Computed values

[PBEsol] Ag₂In₂Se₃Te [C2]: computed gap between filled and empty levels = 0.000 eV
[HSE06] ThCd₂ [P6/mmm], (101̄1) slab, 15.9 Å thick (remark: doubtful: it includes the strain energy of another functional's geometry): surface energy = 0.92 J/m²
[PBEsol0] zircon ScVO₄, Au-on-Sc substitution (Au_{Sc}), substituted fraction x = 1/6: computed widest gap near the Fermi level = 3.326 eV, computed gap between filled and empty levels = 3.326 eV [experiment: undoped ScVO4 (I41/amd): optical gap = 3.49 eV (77 K, lowest band of the luminescence excitation spectrum)]
[HSE06] Fe2Ni5 [C2/c], (100) surface, 10.9 Å film: computed band gap = 0.00 eV